crystal	space group	system	expt.	theory	remark	result
HoGaO3	Pnma	(121) surface	-	r²SCAN	-	γ_surf 1.50 J/m^2
chalcostibite copper antimony disulfide	-	-	volume = 20.70 Å³/atom (diffraction)	r2SCAN+rVV10	-	average volume per atom 20.6 Å³ per atom
rhombohedral ordered Zr0.875Ti0.125V2O7	R-3	-	-	PBE0	-	total magnetic moment per atom 0.00 Bohr magnetons per atom
pyrite-type cadmium peroxide	-	-	-	r2SCAN, without spin-orbit coupling, over all directions	-	CBM effective mass 2.51 m0
rock salt scandium nitride	Fm-3m	(100) surface, atoms: as cut	-	r²SCAN	-	IE (semilocal DFT) 3.69 eV; E_vac − E_CBM (semilocal DFT) 3.38 eV
tetragonal Tb2Cu3Ga5	P-4m2	(103) surface	-	the study of adsorption in HSE06 (starting from r2SCAN's structures)	on one of two sides that nearly tie	E_ads(S) from HSE06 -2.042 eV
monoclinic Cu2HgSnTe3Se	Cm	neutral point defect v_Cu, Cu-rich chemical potentials	-	r2SCAN+rVV10	-	defect formation enthalpy ΔHf 0.30 eV
orthorhombic LiNi3Si	Cmcm	-	-	r²SCAN	-	Wulff shape elongation 1; flatness of the Wulff polyhedron 1.02; weighted surface energy γ̄ (Wulff shape) 1.64 J/m^2; nanoparticle formation energy (size 5 nm) -0.224 eV per atom; sphericity of the Wulff shape 0.94
BiMg2O4	Fd-3m	-	-	HSE	-	calculated minimum vertical gap between the valence and conduction bands 1.29 eV
tetragonal La4Bi2Te	P4/mmm	-	-	r2SCAN+rVV10	-	shear modulus G 24 GPa; tensile modulus 63 GPa
orthorhombic Ag3Sb	Pmmn	(100) surface, slab: large	-	r²SCAN	-	r²SCAN adsorption energy of H 0.18 eV
Hf9W4Ni	P63/mmc	-	-	r²SCAN	-	ΔHf -0.15 eV per atom
orthorhombic calcium stannate	-	-	-	r2SCANh	-	total magnetic moment per atom 0.00 Bohr magnetons per atom
monoclinic Pt8(SO4)7(SeO4)	C2	(22-1) surface	-	r²SCAN	perhaps lowered by a distortion	γ_surf 0.53 J/m^2
zinc blende gallium antimonide	F-43m	(110) surface	ionisation energy = 4.91 eV ((110) face)	r²SCAN	-	ionization potential 4.68 eV
hexagonal Ba2CuZn	P63/mmc	-	-	r²SCAN	-	density 4.41 g cm⁻³; energy relative to competing phases 6 meV/atom; cohesive energy per atom 2.48 eV per atom; DOS at EF 0.92 per eV per atom
hexagonal PrPdSn	P-62m	-	-	r²SCAN	-	density 8.64 g cm⁻³; energy relative to competing phases -39 meV/atom; DOS at EF 0.32 per eV per atom
cubic FeIr3	Pm-3m	-	-	r²SCAN	-	bulk modulus K 307 GPa
breithauptite (nickel antimonide)	-	-	formation enthalpy = -65.3 kJ/mol	r2SCAN+rVV10	-	ΔHf -0.27 eV per atom
orthorhombic ZnBe2S3	Cmc21	-	-	HSE	-	calculated band gap Eg 4.75 eV
Th2C2Se	C2/c	-	-	r²SCAN	-	total magnetic moment per atom 0.00 Bohr magnetons per atom
cubic ScNi4Sn	F-43m	-	-	r²SCAN	-	γ (most stable face and termination) 1.27 J/m^2; WF of the most easily formed facet in its most stable termination 4.61 eV
rhombohedral NaTaN2	R-3m	-	-	r2SCAN+rVV10	-	total magnetic moment per atom 0.00 Bohr magnetons per atom
tetragonal K2Na2OBr2	I4/mmm	-	-	r2SCAN+rVV10	-	average volume per atom 24.8 Å³ per atom